Simulation summary

[PET-OMAD-S (machine-learned potential)] Zr3CN2 [P-3m1], (10-10) surface, 11.3 Å film: surface energy = 3.0 J/m²
[PET-OMat-S (machine-learned potential)] ordered Si0.5Ge0.5 [Cmc2_1, No. 36]: mean atomic volume = 22 Å³/atom
[PBEsol] PtIr [R-3m], (11-20) surface, 8.2 Å film: average nearest-neighbor distance = 2.628 angstrom, film thickness (nucleus to nucleus) = 6.784 angstrom, closest atom–atom distance = 2.577 angstrom
[rigid-ion Morse (force field)] quartz-type GeO2: mean atomic volume = 17 Å³/atom [lab value: volume 13.54 Å³/atom (298 K, diffraction)]
[PBEsol] Hf4CN3 [Pm-3m, No. 221], Ti_{Hf} (next to 6 N), site fraction 1/16: D(E) averaged from about 0.4 eV below to about 0.4 eV above EF = 0.288 states/eV per atom
[PBEsol] LiNbS3(11-20) surface [R-3, No. 148], thickness t = 12.3 Å: electron affinity χ = 5.2 eV
[PBEsol] CoNi2Si6(100) surface [Immm, No. 71], thickness t = 3.8 Å (remark: doubtful): D(E) averaged from about 0.2 eV below to about 0.2 eV above EF = 0.336 states/eV per atom
[r2SCAN+D4] wurtzite MgTe(10-10) surface, thickness t = 4.0 Å: surface energy = 0.4 J/m²